Calculated properties

- Al5AsSb4 [R3m]: PBEsol conduction-band effective mass 0.11 m0
- Ta2S5 [C2/c]: PET-OMat-S (machine-learned potential) (remark: without LO-TO splitting) ω_max(Γ) 449 1/cm
- ZrTa2Nb3 [P4/mmm]: MS1 volume 18.6 Å³/atom
- Pb2SnGeP4 [I-4], at the lattice parameters of Cd2SnGeP4: r²SCAN mean nearest-neighbour distance 2.371 Å, avg. NN distance at the Pb site (4 neighbors) 2.699 Å
- Cs2TeCl4I2 [I4/mmm], at 4.5 GPa: LDA calculated lowest direct band-gap energy E_dir 1.657 eV
- HfSnS3Te [P3m1]: HSE06+D3(BJ) enthalpy of formation -1.06 eV per atom
- Ga2TeS [R3m], under an applied pressure of 4 GPa: r2SCAN+D3(BJ) a-axis lattice constant 3.767 Å, unit cell dimension c 22.92 Å, volumetric mass density 5.289 g cm⁻³, mean nearest-neighbour distance 2.424 Å, smallest first-neighbour distance of sulfur 2.377 Å, distance from S to its farthest first-shell neighbor 2.377 Å
- Pd4InGaAl4 [C2/m], under an applied pressure of 9 GPa: MACE-MPA-0 (machine-learned potential) (remark: without LO-TO splitting) ω_max(Γ) 357 1/cm
- RbCaH2F [P4/mmm], under uniaxial strain of +0.8% in the [100] direction: r²SCAN volume 18.1 Å³/atom
- NaBeSb [P6_3/mmc]: HSE06 volume 23.1 Å³/atom; vs experiment: volume = 23.10 Å³/atom (diffraction)
- ScInW2N6 [Pm], -2% biaxial strain in the (100) plane: vdW-DF3-opt2 volume 13.9 Å³/atom
- LiRuPdIn [F-43m]: TASK electronic density of states near the Fermi level (within about 0.2 eV) 0.700 states/eV per atom, Fermi velocity averaged over the Fermi surface 4.781 10⁵ m/s
- In3BN3P [P3m1], -1% biaxial strain parallel to (11-20): MACE-MPA-0 (machine-learned potential) volume 15.3 Å³/atom
- NaPtPS4 [I4/mcm], under an applied pressure of 1 GPa: PBEsol lowest ω_opt(Γ) (< 0 if imaginary) 56.04 1/cm, mean clamped-ion dielectric constant 5.972, mean long-wavelength refractive index 2.444
- Sc4NO3 [Pm-3m]: HSE12s+SOC volume 10.9 Å³/atom
- Hg2Zn4S5Se [R3m], +2% biaxial strain parallel to (0001): HSE06 lowest ω_opt(Γ) (< 0 if imaginary) 23.82 1/cm
- Ag2ZnCl4 [I-4]: r2SCAN+SOC calculated energy gap 2.64 eV
- BaCu2GeS3Se [P1], (100)-plane biaxial strain: +2%, cell clamped out of plane: r²SCAN mean nearest-neighbour distance 2.405 Å, smallest first-neighbour distance of sulfur 2.245 Å, distance from S to its farthest first-shell neighbor 2.474 Å
- IrGa2 [Fm-3m]: SevenNet-0 (machine-learned potential) enthalpy of formation -0.35 eV per atom
- YZnNS [R-3m]: r2SCAN+D3(BJ) (remark: without LO-TO splitting) ω_max(Γ) 475 1/cm
- Ta2AgF12 [P-1]: vdW-DF3-opt2 volume 14.6 Å³/atom; vs experiment: volume = 14.84 Å³/atom (diffraction)
- SrAuZn2Sn [I4mm]: SevenNet-l3i5 (machine-learned potential) volume 23.7 Å³/atom
- LiScIrP [F-43m]: MS2 enthalpy of formation -0.68 eV per atom
- MgZrPdAl [F-43m], at the lattice parameters of MgZrPdZn: PBEsol+DMFT largest lasting magnetic moment of any d shell in the paramagnetic regime 0.026 Bohr magnetons, max. d-shell μ_inst 0.749 Bohr magnetons, quasiparticle mass enhancement 1.009